{"formula": "ordered SrIn0.5Al3.5", "sg": "C222, #21", "xc": "DFT-PBEsol", "formation energy per atom [eV per atom]": -0.22}
{"formula": "MoN2Ta", "sg": "P3, #143", "case": "vanadium substitutional on Mo (site 2 of 3), 1 of 9 replaced", "xc": "DFT-PBEsol", "substitution energy E_sub [eV]": -1.80}
{"formula": "ordered Ta0.6Nb0.4C", "sg": "C2/m, #12", "case": "neutral antisite Ta on the Nb sublattice, supercell of 30 atoms", "xc": "DFT (r2SCAN)", "density of states within about 0.4 eV of the Fermi energy [states/eV per atom]": 0.311}
{"formula": "ordered MgS0.25Te0.75", "sg": "P3m1, #156", "case": "neutral H in an interstitial position, supercell of 32 atoms", "xc": "PBE+D3(BJ)", "M_tot per cell [Bohr magnetons]": 1, "highest spin magnetic moment among all atomic sites [Bohr magnetons]": 0.195}
{"formula": "NbO4Ti", "sg": "Cmmm, #65", "case": "(010) surface plane, 6.8 Å slab", "xc": "DFT-PBEsol", "⟨dNN⟩ [Å]": 1.907, "slab thickness d between the centres of the outermost atoms [Å]": 6.187, "minimum distance between any two atoms [Å]": 1.857}
{"formula": "CoFe3", "sg": "Cmmm, #65", "case": "(010) surface plane, 4.0 Å slab", "xc": "DFT-PBE", "WF [eV]": 4.77}
{"formula": "AlO6Sc3", "sg": "R3, #146", "xc": "PW91", "formation energy per atom [eV per atom]": -3.51}
{"formula": "Cd2Hg3S3Te3Zn", "sg": "Cm, #8", "case": "(010) surface plane, 13.0 Å slab", "xc": "Stillinger-Weber (force field)", "surface energy per unit area [J/m2]": 0.58}
{"formula": "indium monotelluride (InTe)", "sg": "I4/mcm, #140", "case": "neutral vacant In site (10-fold site), in the indium-rich limit, using a cell of 32 atoms", "xc": "DFT (LDA)", "remark": "doubtful: it includes the strain energy of another functional's geometry", "formation enthalpy [eV]": 0.34}
{"formula": "Ge", "sg": "P43212", "case": "neutral F interstitial, 24-atom cell, from the pure elements", "xc": "PET-MAD-S 1.6 (machine-learned potential)", "formation enthalpy [eV]": -2.30}
{"formula": "zinc-blende aluminum antimonide", "case": "(110) surface plane, 8.7 Å slab", "xc": "HSEsol", "CBM depth below vacuum [eV]": 4.06, "observed": "electron affinity = 3.65 eV (single crystal, (110) face, photoelectric threshold minus gap)"}
{"formula": "Ti", "sg": "Fm-3m", "case": "(110) surface, 12.9 Å film", "xc": "DFT-PBEsol", "WF [eV]": 3.39, "observed": "Ti (P63/mmc): work function = 4.1 eV (approximate value, photoelectric threshold)"}
{"formula": "SSb2SeTe", "sg": "P2_1/m, #11", "case": "2D form, 2L", "xc": "PBEsol+D3(BJ)", "E_vac − E_VBM [eV]": 4.94}
{"formula": "iron monoaluminide (FeAl)", "sg": "R-3m, #166", "xc": "PET-OMat-S (machine-learned potential)", "cell volume per atom [Å³ per atom]": 11.9, "observed": "FeAl (Pm-3m): volume = 12.32 Å³/atom (diffraction)"}
{"formula": "Co2Cu11NiPt2", "sg": "I4/mmm, #139", "xc": "EAM (force field)", "incompressibility [GPa]": 153}
{"formula": "NbS4W", "sg": "Pmma, #51", "case": "2D form, 1L nanosheet", "xc": "optB88-vdW", "cleavage energy Ecl [J/m2]": 0.46}
{"formula": "ordered Mg0.75Cd0.25S", "sg": "R3m, #160", "case": "Cu substitutional on Cd, (111)-oriented, in-plane biaxial strain of -1.5%, 1 of 4 sites doped", "xc": "PBEsol+D3", "remark": "doubtful: it includes the strain energy of another functional's geometry", "substitution energy E_sub [eV]": 2.03}
{"formula": "C4CoSc3", "sg": "Immm, #71", "case": "(010) surface plane, 10.7 Å slab", "xc": "DFT-PBEsol", "⟨dNN⟩ [Å]": 1.818, "slab thickness d between the centres of the outermost atoms [Å]": 9.594, "minimum distance between any two atoms [Å]": 1.336}
{"formula": "GaAl2N3", "sg": "Pm", "xc": "revPBE", "calculated largest energy gap near the Fermi level [eV]": 3.065, "calculated energy gap between occupied and unoccupied states [eV]": 3.065, "observed": "GaAl2N3 (alloy, P63mc): band gap = 4.87 eV (film, optical transmittance and reflectance)"}
{"formula": "ordered Hg0.5Zn0.5S", "sg": "P6_3mc, #186", "xc": "DFT-PBEsol", "formation energy per atom [eV per atom]": -0.48}
{"formula": "FeNi4", "sg": "C2/m, #12", "case": "(100) surface plane, 7.2 Å slab", "xc": "DFT-PBE", "WF [eV]": 4.76, "observed": "FeNi4 (Fm-3m): work function = 5 eV"}
{"formula": "ordered Si0.25Ge0.75O2", "sg": "C2, #5", "case": "neutral vacant O site (site 4 of 4), supercell of 24 atoms", "xc": "PBE+D3(BJ)", "calculated largest energy gap near the Fermi level [eV]": 3.807, "calculated energy gap between occupied and unoccupied states [eV]": 3.807}
{"formula": "indium (In)", "sg": "P6_3/mmc, #194", "xc": "DFT-PBEsol", "cell volume per atom [Å³ per atom]": 25.4, "observed": "In (I4/mmm): volume = 26.02 Å³/atom (diffraction)"}
{"formula": "PtBi2", "sg": "I4/mmm", "xc": "DFT-PBEsol", "lattice parameter a [Å]": 3.389, "cell length c [Å]": 12.72, "density [g/cm^3]": 13.94, "⟨dNN⟩ [Å]": 2.956, "minimum distance between any two atoms [Å]": 2.956, "observed": "PtBi2 (pyrite, Pa-3): density = 13.526 g/cm³ (298 K)"}